Simulation summary

When orthorhombic Al₂B₄P₅N (space group C222) is calculated with RPBE (remark: doubtful: it includes the strain energy of another functional's geometry), the mixing energy relative to AlB₂N₃ and AlB₂P₃ in the I-4m2 structure is 261.2 meV atom⁻¹.

We ran PBE+D3(BJ) on a V_Te× center (next to 3 W) in trigonal MoWS₂Te₂ (space group P3m1) (24-atom cell, from the pure elements) and found that its E_form is 2.29 eV.

When the (100) surface of tetragonal SiO₂ (space group I4₁/amd) (3.5 Å film) is calculated with r²SCAN+rVV10, the valence band maximum below the vacuum level is 8.43 eV. In experiments on SiO2 (amorphous), the ionisation energy is 9.4 eV.

When a F_O center in tetragonal HfO₂ (1 in 16) is calculated with r2SCAN (remark: doubtful), the energy of substitution is 2.42 eV.

When a Ge_Zr center in rutile-type ZrO₂ (1 in 8) is calculated with HSE06@PBE, the calculated max. energy gap near EF is 4.631 eV and the calculated energy gap between occupied and unoccupied states is 4.631 eV. Measurements on ZrO2 (phase not stated) find a band gap of 5.8 eV (gate oxide).

We ran PBE on a neutral Si vacancy (site 2 of 5) in W3GeSi5 (space group Cm) (27-atom cell) and found that its average DOS within approximately ±0.4 eV of the Fermi level is 0.335 states/eV per atom.

When a 2D sheet of orthorhombic WMoSe₄ (space group Pmmn) (2 layers) is calculated with optB88-vdW, the calculated minimum direct energy gap is 1.327 eV. Experimentally, bulk WMoSe4 (alloy, P63/mmc) has a smallest direct gap of 1.56 eV (optical absorption at room temperature).

We ran PET-OMat-S (machine-learned potential) on the (100) surface of orthorhombic Si₃GeSn₂ (space group Imm2) (6.2 Å film, hydrogen-capped) and found that its surface energy γ relative to the bulk crystal and gas-phase H₂ is 0.163 J m⁻².